{"compound": "hafnon (HfSiO4)", "system": "+2.25% shear strain between [100] and [001]", "expt.": "unstrained HfSiO4 (I41/amd): highest zone-centre phonon = 1022 cm⁻¹ (powder, Raman spectroscopy)", "method": "PET-OMat-S (machine-learned potential)", "remark": "without LO-TO splitting", "top optical phonon [cm⁻¹]": 992}
{"compound": "Y2InGaO6", "space_group": "P-3m1", "method": "PBEsol", "remark": "doubtful", "hole mass (harmonic mean over directions) [m_e]": 4.286}
{"compound": "BiAs3Se2Te4", "space_group": "Imm2", "method": "revPBE", "volume [Å³ per atom]": 29.6}
{"compound": "HfSnC2O8", "space_group": "I-4m2, No. 119", "system": "at 1.5 GPa", "method": "PBEsol", "calculated smallest direct gap [eV]": 3.297}
{"compound": "ZnSnO3", "space_group": "R32, No. 155", "expt.": "ZnSnO3 (R-3): optical gap = 3.7 eV (at an unstated temperature, by optical absorption)", "method": "RPBE", "calculated smallest direct gap [eV]": 1.386}
{"compound": "Mg4As2O9", "space_group": "P-3c1", "method": "PET-MAD-S 1.6 (machine-learned potential)", "shear modulus (Hill average) [GPa]": 97.06, "Young's modulus (Hill average) [GPa]": 242.7, "elastic constant C11 [GPa]": 322.9, "elastic constant C12 [GPa]": 113.0, "elastic constant C13 [GPa]": 67.00, "elastic constant C33 [GPa]": 320.5}
{"compound": "SnSSe", "system": "sheet", "method": "PBEsol", "remark": "doubtful", "ionization potential [eV]": 6.00}
{"compound": "GeSi5N8", "space_group": "I-4", "system": "+4.5% biaxial strain in the (100) plane", "method": "GFN1-xTB (tight binding)", "remark": "doubtful", "hole mass (harmonic mean over directions) [m_e]": 2.344}
{"compound": "CsCl-type CoGa", "system": "-1.2% uniaxial strain along [110]", "method": "PBE", "lowest optical phonon at the zone centre (negative if imaginary) [cm⁻¹]": 225.0}
{"compound": "W2Re2Se7Te", "space_group": "Pm, No. 6", "system": "+3% uniaxial strain along [100]", "method": "LDA", "density of states within about 0.4 eV of the Fermi level [states/eV per atom]": 0.169}
{"compound": "SnZnO2", "space_group": "P4mm, No. 99", "method": "vdW-DF-cx", "mean electron mass [electron masses]": 0.51}
{"compound": "ordered Hf0.25Zr0.75Se2", "space_group": "P-43m, No. 215", "method": "PBEsol", "remark": "without LO-TO splitting", "top optical phonon [cm⁻¹]": 229}
{"compound": "BaPbZr2O6", "space_group": "Pmm2, No. 25", "method": "HSE06@PBE", "calculated band gap [eV]": 4.83}
{"compound": "Mg2SiGeO6", "space_group": "R3, No. 146", "method": "GW (G₀W₀@PBE)", "calculated band gap [eV]": 7.65}
{"compound": "wurtzite LiF", "system": "at 6 GPa", "method": "LAK", "enthalpy relative to the rocksalt structure [meV/atom]": 77.41}
{"compound": "cubic Laves phase SrPd2", "system": "on the lattice of SrRh2", "method": "RPBE", "lowest optical phonon at the zone centre (negative if imaginary) [cm⁻¹]": 84.27}
{"compound": "rock-salt BaS", "space_group": "Fm-3m", "expt.": "volume = 32.58 Å³/atom (diffraction)", "method": "PBE", "volume [Å³ per atom]": 33.5}
{"compound": "SnGeSi5C5", "space_group": "Cm, No. 8", "system": "+2% biaxial strain in the (001) plane", "method": "r2SCAN", "calculated band gap [eV]": 0.00}
{"compound": "ScNbO4", "space_group": "P21/c", "method": "PET-OMat-S (machine-learned potential)", "lowest optical phonon at the zone centre (negative if imaginary) [cm⁻¹]": -166.6}
{"compound": "GeSi3C4", "space_group": "P3m1", "system": "+1.5% uniaxial strain along [0001], other dimensions held", "method": "HSE06@PBE", "calculated band gap [eV]": 2.84}
{"compound": "Ru5Co", "space_group": "P-6m2, No. 187", "method": "PBE", "calculated band gap [eV]": 0.00}
{"compound": "Ge3NbO8", "space_group": "P-4m2", "method": "PBEsol", "remark": "doubtful", "density of states within about 0.4 eV of the Fermi level [states/eV per atom]": 0.206}
{"compound": "antiperovskite Co3SnC", "space_group": "Pm-3m, No. 221", "system": "spins ferromagnetic", "method": "LDA", "remark": "doubtful", "volume [Å³ per atom]": 10.6}
{"compound": "HfZrV2Si4", "space_group": "Pmm2, No. 25", "system": "at 2.5 GPa", "method": "r2SCAN", "volume [Å³ per atom]": 15.4}
{"compound": "CaAl2PbO6", "space_group": "P4/mmm, No. 123", "system": "at 1.5 GPa", "method": "PBEsol", "density of states within about 0.2 eV of the Fermi level [states/eV per atom]": 0.596}
{"compound": "InAlO3", "space_group": "R3m, No. 160", "method": "MACE-MPA-0 (machine-learned potential)", "lowest optical phonon at the zone centre (negative if imaginary) [cm⁻¹]": -130.6}
{"compound": "Rb3NbO8", "space_group": "I-42m", "method": "PBEsol", "mean electron mass [electron masses]": 1.90}
{"compound": "AlCl3", "space_group": "C2/m, No. 12", "system": "-0.5% uniaxial strain along [010]", "method": "PBE+D3(BJ)", "static permittivity": 5.6}
{"compound": "NbW", "space_group": "Cmmm, No. 65", "method": "PBEsol", "volume [Å³ per atom]": 16.4}
{"compound": "HfTiO4", "space_group": "P21212", "system": "-2% biaxial strain in the (001) plane", "method": "PBE", "volume [Å³ per atom]": 11.2}
{"compound": "wurtzite AlSb", "expt.": "AlSb (phase not stated): smallest direct gap = 2.3 eV (0 K, at zone centre)", "method": "PBE0", "calculated smallest direct gap [eV]": 2.255}
{"compound": "TaMoS4", "space_group": "P-6m2, No. 187", "system": "on the lattice of TaMoSe4", "method": "LDA+SOC", "density of states within about 0.2 eV of the Fermi level [states/eV per atom]": 0.406}